DFT results

At the PBE level, La₃Te₄ (#220) shows a V/N of 33 Å3/atom. Experimentally, La3Te4 (I-43d) has a volume of 31.88 Å³/atom (diffraction).